At the SCAN+rVV10 level, AgNaSn2F6 (R3) shows a theoretical band gap of 3.3 eV.
At the r2SCAN+D3(BJ)-ATM level, monoclinic MgBeH₂F₂ (C2) shows a theoretical band gap of 6.1 eV.
According to LDA, trigonal KScMnCl₆ (P312) has a theoretical band gap of 2.0 eV.
At the HSE06 level, monoclinic KHClI (Pm) (pressurized to 2 GPa) shows a theoretical band gap of 4.6 eV.
At the LDA level, rhombohedral CrSiTe₃ (R3̄) (uniaxially strained by +0.8% along [11̄00]) shows a theoretical band gap of 0.4 eV. In the lab, unstrained CrSiTe3 (layered rhombohedral R-3) shows a band gap of 0.4 eV (single crystal, 300 K, UV-visible absorption).
At the BLYP level, monoclinic AgGaSTe (Cc) shows a theoretical band gap of 0.2 eV.
According to r2SCAN, cubic Gd₃ScO (Pm3̄m) ((001) in-plane biaxial strain of -1.2%) (remark: not the ground state) has a theoretical band gap of 0.0 eV.
At the HSE06 level, tetragonal Y₈Si₅C (I4̄) ((001) in-plane biaxial strain of +1.2%) shows a theoretical band gap of 0.0 eV.
According to HSE06, cubic Sr₃YO (Pm3̄m) has a theoretical band gap of 0.0 eV.
At the PBEsol+DMFT level, tetragonal AlMo₄ (I4/m) shows a theoretical band gap of 0.0 eV.
According to HSE06, TiCuZnGa (Pmmm) (on the lattice of TiAuZnGa) has a theoretical band gap of 0.0 eV.
According to r2SCAN, tetragonal Cs₂KOCl (P4/mmm) has a theoretical band gap of 0.8 eV.
At the M06-2X level, tetragonal Al₇PSb₆ (I4̄m2) shows a theoretical band gap of 3.3 eV.
According to r2SCAN, rhombohedral Na₂MnSnI₆ (R3) has a theoretical band gap of 2.1 eV.
At the HSE06 level, Zn3NF3 (Pm-3m) shows a theoretical band gap of 2.8 eV.
According to WC, orthorhombic K₂CaH₃F (Immm) ((001) in-plane biaxial strain of -0.5%) has a theoretical band gap of 3.2 eV.
At the r2SCAN level, rhombohedral RuNi₄ (R3̄m) shows a theoretical band gap of 0.0 eV.
According to r2SCAN+rVV10, HfNI (P4/nmm) has a theoretical band gap of 2.3 eV.
At the r2SCAN-L level, MoSn2S6 (R-3) shows a theoretical band gap of 0.0 eV.
At the PBEsol+SOC level, cubic Pd₃Ga (Pm3̄m) shows a theoretical band gap of 0.0 eV.
At the SOGGA level, tetragonal W₂RhAg (I4/mmm) shows a theoretical band gap of 0.0 eV.
At the HSE12 level, orthorhombic BaCaZnBi₂ (Cmc2₁) ((001) in-plane biaxial strain of +1.5%) shows a theoretical band gap of 0.5 eV.
According to HSE06+D3(BJ), monoclinic CH₅NO₂ (Pc) (pressurized to 1 GPa) has a theoretical band gap of 6.6 eV.
According to r2SCAN+SOC, orthorhombic TaNb₄Mo (Cmmm) (uniaxially strained by -1% along [100]) has a theoretical band gap of 0.0 eV.
At the r2SCANh level, tetragonal Cs₂NaTaSe₄ (I4̄2m) shows a theoretical band gap of 3.0 eV.
According to LDA, monoclinic TeSePtS₆ (Cm) has a theoretical band gap of 0.3 eV.
According to HSE06, orthorhombic CaPd₃Au₂ (Cmmm) has a theoretical band gap of 0.0 eV.
According to r2SCAN, tetragonal Ca₃BeN₂O (P4/mmm) has a theoretical band gap of 1.7 eV.
At the HSE06 level, Sc4Si3 (I-43d) shows a theoretical band gap of 0.0 eV.
According to HSE06, tetragonal Mo₂Ru₃Al (P4/mmm) has a theoretical band gap of 0.0 eV.
According to GW (G0W0@r2SCAN), monoclinic ordered Mg₀.₆Zn₀.₄S (C2/m) has a theoretical band gap of 2.5 eV.
According to DD-PBE0, tetragonal MgGa₂GeN₄ (I4̄2m) (cell parameters taken from MgAl₂GeN₄) has a theoretical band gap of 4.0 eV.